TlCoAsO$_4$ [No. 15]; PBE+U; volume 18.2 Å³ per atom
La2ScAlO6 [R-3], +2% biaxial strain in the (0001) plane; PBEsol; volume 12.2 Å³ per atom
Mg2NCl [R-3m]; PBEsol; volume 13.8 Å³ per atom
8H-ZnS, -1% biaxial strain in the (0001) plane; PBE; volume 19.8 Å³ per atom; vs measured: unstrained ZnS (8-layer polytype, P63mc): volume 19.71 Å³/atom (diffraction)
KMgAs [No. 129]; r2SCAN; volume 26.7 Å³ per atom
Sn2Pb2CGe3 [R3m]; PBEsol; volume 26.8 Å³ per atom
ordered Mg$_{0.25}$Cd$_{0.25}$Zn$_{0.5}$O [No. 156], -1% biaxial strain in the (11-20) plane; PBEsol; volume 12.8 Å³ per atom
NbCoSn [No. 216], -0.75% biaxial strain in the (001) plane; PBE; volume 17.5 Å³ per atom; vs measured: unstrained NbCoSn (F-43m): volume 17.57 Å³/atom (diffraction)
W4S7Se [P3m1]; GFN1-xTB (tight binding); volume 17.3 Å³ per atom
MoP [P-6m2], +2.4% biaxial strain in the (0001) plane; PET-MAD-S 1.6 (machine-learned potential); volume 14.9 Å³ per atom; vs measured: unstrained MoP (P-6m2): volume 14.35 Å³/atom (diffraction)
VHfZrNbO8 [#82], under 1.5 GPa; r2SCAN; volume 10.7 Å³ per atom
In3B5N8 [P3m1]; LDA; volume 11.0 Å³ per atom
MgGeO$_3$ [No. 155], -1.2% biaxial strain in the (0001) plane; rigid-ion Morse (force field); volume 9.6 Å³ per atom; vs measured: unstrained MgGeO3 (C2/c): volume 10.88 Å³/atom (293 K, diffraction)
Ti$_2$Nb$_3$N$_5$ [No. 166]; PBE; volume 10.3 Å³ per atom
SnHgSeTe [Pmm2]; PBEsol; volume 27.4 Å³ per atom
ordered MoS$_{0.25}$Se$_{1.75}$ [No. 6], -1.5% biaxial strain in the (001) plane; GFN1-xTB (tight binding) (remark: doubtful: it relaxed to a cell whose proportions differ from the given one's by over 8%); volume 19.4 Å³ per atom
PbCdSSe [R3m], +1% biaxial strain in the (11-20) plane; PBEsol; volume 24.1 Å³ per atom
Sr2PtPd3As4 [Cm], -1.2% biaxial strain in the (001) plane; PBE; volume 20.4 Å³ per atom
Hf3ZrO8 [P-42m], -1% uniaxial strain along [001]; r2SCAN; volume 11.1 Å³ per atom
1T-SnS$_2$, -2.4% uniaxial strain along [1-100]; PBE+D3(BJ); volume 22.3 Å³ per atom
MgZn$_2$O$_3$ [No. 44], at 15 GPa; vdW-DF-cx; volume 11.0 Å³ per atom
AgIn [No. 12]; r2SCAN; volume 20.9 Å³ per atom
Cd$_3$Se$_2$Te [No. 44]; Stillinger-Weber (force field); volume 29.7 Å³ per atom
Ni$_2$NH [No. 115], at 4 GPa; PBE; volume 8.2 Å³ per atom